Q: What does r2SCAN meta-GGA give for ScPd₂Au in Pmmn, #59?
A: The volume is 16.5 Å3/atom.

Task: estimate the r2SCAN meta-GGA result for Tl2HfS3 in C2/m.
Answer: compression modulus 36 GPa

Q: What does DFT (PBE) give for LaNi4B4 in P42/n?
A: The ΔE_f is -0.39 eV/atom.

Task: estimate the r2SCAN meta-GGA result for cubic lanthanum oxide fluoride in F4̄3m, #216.
Answer: volume 15.8 Å3/atom
Measurements on LaOF (R-3m) find a volume of 15.96 Å³/atom (diffraction).

Q: What does r2SCAN meta-GGA give for Os2IrHg2Zn in P4/mmm?
A: The magnetization M is 0.35 μ_B/atom.

Task: estimate the r²SCAN+rVV10 result for Tl₃VSe₂S₂ in Fmm2, #42.
Answer: volume 27.7 Å3/atom

Task: estimate the r²SCAN+rVV10 result for Ca₂La₂Sb₂O in I4/mmm, #139.
Answer: compression modulus 58 GPa

Q: What does DFT (PBE) give for BaB2O3F2 in Pnc2?
A: The ΔE_f is -2.90 eV/atom.